First-principles data

Q: What does HSE06@PBE give for the 3C-SiC (110) surface (No. 216) (13.9 Å film with H-terminated surfaces)?
A: The valence band maximum below the vacuum level is 5.65 eV.

Task: estimate the PBEsol result for the face-centered cubic Zn (001) surface (t_film = 3.8 Å) (remark: doubtful: the k-mesh, or the interpolation on it, may be too coarse).
Answer: electronic DOS in a window of about ±0.2 eV centered on the Fermi energy 0.515 states/eV per atom

Q: What does r²SCAN give for a neutral Se vacancy defect in PtSeTe (No. 156) (periodic cell with 27 atoms)?
A: The average nearest-neighbor outward relaxation at the defect site is 0.100 Å and the largest displacement of a host atom is 0.215 Å.

Q: What does PBEsol+D3(BJ) give for HgZn3S4 (mercury zinc sulfide) (No. 8) (remark: doubtful: it includes the strain energy of another functional's geometry)?
A: The enthalpy of formation is -0.68 eV per atom.

Task: estimate the LDA result for SnWMoTiS8 (No. 2) (remark: doubtful: it includes the strain energy of another functional's geometry).
Answer: enthalpy of mixing ΔH_mix from the C2/m end members TiMo2SnS8 and TiW2SnS8 -1.148 meV per atom

Task: estimate the PBE result for the CuPt-ordered Ga2PAs (11-20) surface (t_film = 9.7 Å) (remark: doubtful: it includes the strain energy of another functional's geometry).
Answer: γ_surf 0.62 J/m²

Q: What does PBE+D3(BJ) give for MgZnO2 (magnesium zinc oxide) (No. 65)?
A: The enthalpy of formation is -2.03 eV per atom.

Task: estimate the PBEsol result for the (100) surface of PbGeSSe (Pmn21) (4.1 Å film).
Answer: valence band maximum below the vacuum level 4.76 eV

Task: estimate the r²SCAN result for W3GeSi5 (No. 42) (remark: doubtful).
Answer: electronic DOS in a window of about ±0.2 eV centered on the Fermi energy 0.079 states/eV per atom

Q: What does r2SCAN+rVV10 give for the (010) face of AlNbO4 (aluminum niobium oxide) (No. 60) (t_film = 5.6 Å)?
A: The γ_surf is 1.06 J/m².

In the lab, Ni (Fm-3m) shows a saturation moment per atom of 0.6 μB (bulk).
Q: What does PBE give for Ni (remark: doubtful)?
A: The net magnetic moment μ is 0.60 Bohr magnetons per atom.

Task: estimate the PBE result for neutral interstitial Zn in ZnSnAs2 (zinc tin arsenide) (No. 156) (periodic cell with 36 atoms) (remark: doubtful).
Answer: cell spin magnetic moment 0.228 Bohr magnetons and max. atomic spin moment m_s 0.026 Bohr magnetons

Task: estimate the GFN1-xTB (tight binding) result for GaAl5P2As3Sb (No. 8).
Answer: cell volume per atom 22.3 A^3/atom

Q: What does r²SCAN give for Cl replacing S (site 2 of 3) in SrCa4S5 (strontium calcium sulfide) (No. 166) (1-in-15 replacement)?
A: The computed widest DOS gap near the Fermi level E_F is 2.842 eV and the computed E_gap (HOMO-LUMO) is 0.000 eV.

Task: estimate the PBEsol result for a neutral C vacancy defect in Si5C (No. 187) (silicon-rich, 36 atoms/cell).
Answer: defect formation enthalpy ΔH_f 0.49 eV

Q: What does revPBE give for the (101) face of LaMn2Si2 (lanthanum manganese silicide) (No. 139) (t_film = 11.3 Å)?
A: The E_vac − E_F is 4.28 eV.

Q: What does LDA give for neutral O in an interstitial position in L10 GaTi (No. 123) (gallium-rich, 32 atoms/cell) (remark: doubtful: it includes the strain energy of another functional's geometry)?
A: The defect formation enthalpy ΔH_f is -3.38 eV.

Q: What does PBE give for HfZrGe2O8 (I-4)?
A: The effective mass of electrons is 0.82 m_0.

Measurements on the (110) surface of GaP (F-43m) find an ionisation energy of 6.01 eV ((110) face).
Q: What does PBEsol give for the (110) face of GaP (gallium phosphide) (t_film = 5.8 Å)?
A: The valence band maximum below the vacuum level is 5.43 eV.

Task: estimate the PET-OMat-S (machine-learned potential) result for Mg4Si3GeN8 (No. 1).
Answer: enthalpy of formation -1.08 eV per atom

Q: What does PBE+D3(BJ) give for NbSSe (Cm)?
A: The enthalpy of formation is -1.00 eV per atom.

Task: estimate the PBEsol result for the (110) face of VNiSi (vanadium nickel silicide) (No. 216) (t_film = 5.7 Å).
Answer: computed energy gap 0.00 eV

Task: estimate the PBEsol result for ZrSiC2 (No. 186).
Answer: cell length a 3.286 Å and unit-cell parameter c 11.23 Å

Q: What does r²SCAN give for the (11-20) face of TiNbAlC (titanium niobium aluminum carbide) (No. 186) (t_film = 6.2 Å) (remark: doubtful: it includes the strain energy of another functional's geometry)?
A: The γ_surf is 2.64 J/m².